Calculated properties

moschelite (mercurous iodide), +1.5% strain along [100], no Poisson relaxation
functional: BLYP+D3(BJ)
remark: doubtful
CBM effective mass: 0.13 mₑ

strontium gallium tantalate (Sr2GaTaO6) (#124)
functional: LDA
remark: doubtful: it includes the strain energy of another functional's geometry
total-energy difference E − E(ordered I4/m): 28.75 meV/atom

AuSn8Sb (#21), under 4 GPa
functional: r²SCAN
unit-cell edge length a: 6.368 angstrom
cell parameter along the b axis: 12.17 angstrom
c lattice constant: 6.657 angstrom
ρ: 8.169 g/cm³
mean nearest-neighbor separation: 2.889 angstrom
shortest Sb nearest-neighbour distance: 3.070 angstrom

Pb2SnNbO6 (#123)
functional: PBEsol
atomic volume: 14.0 Å³ per atom

corundum-type indium sulfide, +1.6% equibiaxial strain in (0001)
functional: MACE-MPA-0 (machine-learned potential)
remark: without LO-TO splitting
highest Γ-point phonon frequency: 299 1/cm
measured: unstrained In2S3 (tetragonal defect spinel, I41/amd): highest zone-centre phonon = 367 cm⁻¹ (Raman scattering)

W3MoS6Se2 (#156), uniaxially strained by -1.5% along [11-20]
functional: GFN1-xTB (tight binding)
atomic volume: 17.3 Å³ per atom

Co4Ag (#5), shear strain of +2.25% between the [100] and [010] directions
functional: PBEsol
total magnetic moment per atom: 1.29 μ_B/atom

magnesium oxide (MgO)
functional: rigid-ion Morse (force field)
relative energy E_rel (reference: R-3m structure): -54.15 meV/atom